CaRh2GaSi (P4/nmm, No. 129) by MACE-MPA-0 (machine-learned potential) → bulk elastic modulus 109 GPa
HfCoGe2 (P4/nmm, No. 129) by PBEsol → bulk elastic modulus 145 GPa
Ga2SeTe2 (Cm, No. 8) by PBEsol → bulk elastic modulus 27 GPa [expt.: Ga2SeTe2 (defect zincblende, semi-periodic 2D vacancy structures, F-43m): bulk modulus = 40.5 GPa (powder, 300 K, high-pressure X-ray diffraction in diamond anvil cell)]
Zr5Ti2N7 (R-3m, No. 166) by PBEsol → bulk elastic modulus 273 GPa